r2SCANh gives EuZnGeS4 (space group Fddd) a cell length a of 12.181 Å, a b of 20.591 Å and a cell parameter along the c axis of 20.642 Å. Measurements on it find a = 12.234, b = 20.398, c = 20.682 Å (296 K, diffraction, on the paper's own axes).
vdW-DF3-opt2 predicts that rock-salt quicklime (space group Fm-3m) (remark: without LO-TO splitting) has a highest phonon wavenumber at q = 0 (without LO–TO splitting) of 281 1/cm. Experiment gives it a highest zone-centre phonon of 311 cm⁻¹.
r2SCAN with independent particles and HSE06's gap, at long wavelengths gives zinc-blende aluminum phosphide (at the r2SCAN geometry) an optical refractive index of 2.71 and a linear birefringence of 0.000. When it is measured, the refractive index is 3 (zincblende, 300 K).
B3LYP gives rock-salt potassium bromide (at the r2SCAN+rVV10 geometry) a calculated smallest direct gap of 5.99 eV. Experiment gives it a band gap of 7.4 eV (rock salt, mostly low-temperature values).
HSEsol gives L12 CoPt3 a shear modulus of a randomly oriented polycrystal of 99.5 GPa, a Young's modulus (isotropic average) of 264 GPa, an effective isotropic Poisson ratio of 0.326, a c11 of 343 GPa, a c12 of 206 GPa and a c13 of 206 GPa. Measurements on CoPt3 (Pm-3m) find a C11 of 297 GPa (L12 ordered (Cu3Au type), single crystal, 300 K, inelastic neutron scattering).
RPBE gives strontium gallate (space group P21/c) a static relative permittivity of 12. As measured, it has a static permittivity of 9.2 (ceramic, microwave frequency, sintered at 1275 C).
PBE0 predicts that goslarite (ZnSO4·7H2O) has a volume per atom of 9 Å3/atom.
optB86b-vdW gives Bi2Pb3S6 (space group Cmcm) a volume per atom of 26 Å3/atom. Measurements on it find a volume of 25.89 Å³/atom (diffraction).
optB88-vdW predicts that calcium iodide (space group P-3m1) has a calculated bandgap of 3.4 eV. In the lab, it shows a band gap of 6.0 eV.
r2SCAN0 gives C15 Co2Hf (space group Fd-3m) a heat of formation of -0.2 eV atom⁻¹. In the lab, it shows a formation enthalpy of -118.2 kJ/mol (298 K, direct synthesis calorimetry).
G0W0 and the Bethe-Salpeter equation, for the lowest exciton, which may be dark or indirect predicts that orthorhombic silicon diselenide (at the r2SCAN+rVV10 geometry) (remark: estimated for the indirect exciton, with the direct one at 3.26 eV) has a calculated Eg (optical) of 3.02 eV. In experiments on SiSe2 (phase not stated), the band gap is 2.4 eV.
BLYP gives cobalt triphosphide skutterudite a heat of formation of -0.4 eV atom⁻¹. In the lab, CoP3 (Im-3) shows a formation enthalpy of -48.9 kcal/mol (298 K).